Calculated properties

1. aluminum gallium telluride (Al3GaTe4) in Pm-3m: HSE (remark: doubtful) energy of mixing from GaTe and AlTe in the Fm-3m structure -12.49 meV/atom
2. Pt3Sn2Pb in R32: r²SCAN density of states within about 0.4 eV of the Fermi level 0.383 states/eV per atom
3. Sr3Ga3Ge2SbO14 in P321: SevenNet-l3i5 (machine-learned potential) bulk modulus 93 GPa
4. wolframite-type scandium niobate in P2/c: ωB97X theoretical band gap 10.30 eV [measured: band gap = 4.8 eV (monoclinic wolframite-type, powder, UV-vis diffuse reflectance)]
5. thallium vanadium fluoride (Tl2VF6) in Fm-3m, [111] axis strained uniaxially by -0.8%: PBEsol+SOC largest spin moment on one atom 0.962 μB, largest orbital moment on one atom, in size 0.067 μB
6. zirconium tantalum silicide (ZrTaSi) in I4/mmm: optB86b-vdW volume 18.0 Å³ per atom
7. Ag2CdSiSe4 in I-42m: B3LYP+SOC theoretical smallest direct gap 1.476 eV, shear modulus (Hill average) 16.93 GPa, Young's modulus (Hill average) 45.11 GPa, elastic constant C11 60.17 GPa, elastic constant C12 38.17 GPa, elastic constant C13 36.64 GPa
8. LiThNTe in R-3m: r2SCAN+D4 (remark: without LO-TO splitting) top optical phonon 574 cm⁻¹
9. HfSe2 (hafnium diselenide) in Pca21: GGA-PBEsol volume 22.2 Å³ per atom
10. AgSn2 in R-3m: r²SCAN lowest optical phonon at the zone centre (negative if imaginary) 81.94 cm⁻¹
11. InAlGa2O6 in Cm: GGA-PBEsol mean electronic relative permittivity 4.033, long-wavelength refractive index (mean over directions) 2.008
12. TbSBr in P4/nmm: WC largest spin moment on one atom 5.829 μB